Calculated properties

* Hf2SSe2Te (space group Pm), sheet, 2 layers: PBE+D3(BJ) mean distance to the nearest neighbour 2.633 Å, height between the outermost atoms 9.816 Å, mean spacing of the layers 6.325 Å
* BiGeSbTe4 (space group R3m), 2D form, 2 layers: rev-vdW-DF2 (remark: doubtful) work function 4.48 eV
* SiSn (space group P-6m2, no. 187): DFT (r2SCAN) highest zone-centre vibration of the computed cell 442.3 cm⁻¹
* vacancy-ordered double perovskite Cs2PbCl6 (space group Fm-3m), (111) surface, 18.8 Å film: RPBE+D3(BJ) (remark: doubtful: it includes the strain energy of another functional's geometry) surface energy 0.21 J/m²
* Te<sub>5</sub>Se (space group P2, no. 3), (100) slab, 5.8 Å film: rSCAN ionization potential 5.59 eV
* Ti5NbRu6 (space group I4/mmm), neutral Ti vacancy (site 1 of 3), 24-atom cell, from the pure elements: PET-MAD-S 1.6 (machine-learned potential) formation energy 3.56 eV
* Hf<sub>3</sub>S<sub>4</sub> (hafnium sulfide) (space group C2/m, no. 12), (001) slab, 5.6 Å film: DFT-PBEsol work function 3.70 eV
* LaYRu<sub>6</sub>B<sub>4</sub> (lanthanum yttrium ruthenium boride) (space group P6/mmm, no. 191): DFT-PBEsol (remark: doubtful: it includes the strain energy of another functional's geometry) energy of mixing from LaRu3B2 and YRu3B2 in the P6/mmm structure 8.717 meV/atom
* Cd4SSeTe2 (space group Pm): DFT-PBEsol calculated gap between filled and empty levels 0.076 eV
* SnP3 (space group R-3m), (10-11) surface, 10.9 Å film: DFT-PBEsol mean distance to the nearest neighbour 2.326 Å, distance between the film's outermost nuclei 8.208 Å, shortest distance between two atoms 2.205 Å
* AuBe intermetallic (space group P2<sub>1</sub>3, no. 198): DFT-PBEsol density of states within about 0.4 eV of the Fermi level 0.212 states/eV per atom
* BaSrHfTiO<sub>6</sub> (space group Pmmm, no. 47): DFT-PBE mean electron effective mass 0.67 electron masses
* CrSiTe<sub>3</sub> (chromium silicon telluride) (space group R-3, no. 148), antimony at the chromium position (SbCr), 1 in 6: rev-vdW-DF2 lattice constant a 6.882 Å, lattice constant c 20.59 Å, mean distance from the doped site to its 6 nearest neighbours 3.053 Å, change in volume per atom 2.945 %
* HfZr3 (space group P-6m2), (11-20) surface, 9.5 Å film: LDA (VWN) (remark: doubtful) density of states within about 0.2 eV of the Fermi level 1.036 states/eV per atom
* chalcopyrite ZnGeP2 (space group I-42d), (110) surface, 7.8 Å film: PBE+D3 calculated band gap 0.72 eV [expt.: bulk ZnGeP2 (I-42d): band gap = 2.0 eV (single crystal, absorption edge and electroreflectance)]
* bcc tungsten, (111) slab, 16.4 Å film: SevenNet-0 (machine-learned potential) surface energy 4.42 J/m² [expt.: W (Im-3m): mean surface energy = 2.9 J/m²]
* InGaSeTe, neutral gallium antisite on the tellurium site (GaTe) in a sheet, 36-atom cell: DFT-PBE (remark: doubtful) work function 5.23 eV
* In4TeSeS2 (space group Cm), two-dimensional (2D) nanosheet, 2 layers: PET-OMAD-S+D3(BJ) (machine-learned potential) cleavage energy 0.47 J/m²
* MnTe<sub>2</sub> (manganese ditelluride) (space group Pa-3, no. 205): PET-OMat-S (machine-learned potential) volume 21.5 Å³ per atom [expt.: volume = 27.89 Å³/atom (diffraction)]
* B20 PtGa, neutral gallium antisite on the platinum site (GaPt), 32-atom cell, Ga-rich: PET-OMat-S (machine-learned potential) formation energy 0.40 eV
* FeCo<sub>3</sub> intermetallic (space group P2/m, no. 10), (001) slab, 8.1 Å film: DFT-PBE density of states within about 0.2 eV of the Fermi level 1.066 states/eV per atom, spin polarisation near the Fermi level -66.13 %, largest spin moment on one atom 2.679 μB
* HfS2TaTe2 (space group P2/m), 2D form, 1 layer: DFT (LDA) density of states within about 0.2 eV of the Fermi level 0.520 states/eV per atom
* Cu2TlSe2 (space group I4/mmm), (100) surface, 3.8 Å film: DFT-PBEsol density of states within about 0.2 eV of the Fermi level 0.317 states/eV per atom
* PtPdTe<sub>4</sub> (platinum palladium telluride) (space group P2<sub>1</sub>/c, no. 14): DFT-PBEsol shortest distance between two atoms 2.704 Å